DFT results

Calculations on Ga2O8PTa (Cmmm, no. 65) (under an applied pressure of 6 GPa) with DD-r²SCANH yield a calculated band gap of 3.85 eV.
Calculations on C2N2NiSSe (Cm, no. 8) (120° spin spiral) with HSE06 yield a largest spin moment on one atom of 1.536 μB.
Calculations on C16H4Cl4N4 (P-1, no. 2) with HSE12s yield a calculated smallest direct gap of 2.314 eV.
With HSE06, we obtain for AlAs4In6Sb3 (R3m, no. 160) a calculated band gap of 0.00 eV.
Calculations on Ag2Co4NbTi (P-4m2, no. 115) with LDA (VWN) yield a magnetic moment of 0.07 μB per atom.
With HSE06+D3, we obtain for C7H9N (Fdd2, no. 43) (under an applied pressure of 0.5 GPa) a lattice constant a of 13.54 Å, a lattice constant b of 14.33 Å, a lattice constant c of 6.124 Å, a density of 1.198 g/cm³, a mean distance to the nearest neighbour of 1.131 Å and a shortest distance from H to its first shell of neighbours of 1.082 Å. In experiments on C7H9N (Fdd2), a = 13.782, b = 14.805, c = 6.317 Å (120 K, diffraction, on the paper's own axes).
Calculations on Cu3PTe4 (I-42m, no. 121) with r²SCAN yield a formation energy of -0.04 eV per atom.
Calculations on LuC2 (C2/c) with HSE06 yield a volume of 13.0 Å³ per atom.
Calculations on K2LiGaF6 (Fm-3m) (at 10 GPa) with vdW-DF3-opt2 (remark: doubtful) yield a hole mass (harmonic mean over directions) of 2.209 m_e.
Calculations on Cd6FNSiSn (F-43m, no. 216) with vdW-DF3-opt1 yield a formation energy of 0.15 eV per atom.
With rSCAN, we obtain for PbCdS2 (P3m1) (at 1 GPa) a calculated smallest direct gap of 2.077 eV.
With r²SCAN, we obtain for O8Sr2W3 (C2/m, no. 12) ((010) biaxial strain, ε = -1.2%) a lattice constant a of 12.18 Å, a lattice constant b of 5.915 Å, a lattice constant c of 4.896 Å, a density of 8.299 g/cm³, a mean distance to the nearest neighbour of 2.080 Å and a shortest distance from W to its first shell of neighbours of 2.013 Å.
With PBEsol, we obtain for AlGa3Na4O8 (P1, no. 1) (cell parameters taken from Cu4AlGa3O8) (remark: doubtful) a hole mass (harmonic mean over directions) of 4.450 m_e.
Calculations on CdMgPbSnTe4 (P2/m, no. 10) with r²SCAN yield a mean distance from the Cd site to its 6 nearest neighbours of 3.042 Å.
With PBEsol, we obtain for Fe4NiPt5 (P4/mmm, no. 123) a formation energy of -0.18 eV per atom.
Calculations on C4H3F2N (Pbca) with evGW0@PBEsol yield a calculated smallest direct gap of 6.182 eV.